| compound | symmetry | system | theory | electron work function [eV] | experimental value |
|---|---|---|---|---|---|
| La6As5Te | C2/m | (131) surface | r²SCAN+rVV10 | 3.19 | - |
| TlZr$_4$C$_3$(10-10) surface | No. 194 | - | DFT (r2SCAN) | 3.53 | - |
| TbGeBi(0 1 0) surface | No. 63 | - | r²SCAN+rVV10 | 3.92 | - |
| GaNiNb$_4$(1 1 2) surface | No. 124 | non-spin-polarized | DFT (r2SCAN) | 4.18 | - |
| HgNaGe(0 1 1) surface | No. 14 | - | DFT (LDA) | 3.17 | - |
| ZnRh$_2$Y$_2$(1 0 1) surface | No. 71 | - | DFT (r2SCAN) | 3.06 | - |
| RuSc$_3$C$_4$(1 0 1) surface | No. 71 | - | r²SCAN+rVV10 | 2.92 | - |
| hcp scandium(20-21) surface | No. 194 | - | r²SCAN+rVV10 | 3.54 | Sc (P63/mmc): work function 3.5 eV |
| Fe$_3$Ge$_2$(02-21) surface | No. 166 | - | DFT (r2SCAN) | 4.62 | - |
| Pd$_6$Se(1 0 1) surface | No. 62 | - | DFT (r2SCAN) | 4.89 | - |
| AlZr$_5$Sb$_3$(0001) surface | No. 193 | - | DFT (r2SCAN) | 3.47 | - |
| alpha-hafnium(10-13) surface | - | - | r²SCAN+rVV10 | 3.57 | Hf (P63/mmc): work function 3.93 eV |
| TaHf$_4$ScGe$_4$(1 0 0) surface | No. 83 | - | DFT (r2SCAN) | 3.48 | - |
| ZnRh$_3$Sr$_2$(10-11) surface | No. 166 | - | DFT (r2SCAN) | 2.38 | - |
| Dy2Rh3Si | R-3m | (01-15) surface | DFT (r2SCAN) | 3.57 | - |
| WYB$_4$(1 0 2) surface | No. 71 | - | DFT (r2SCAN) | 3.57 | - |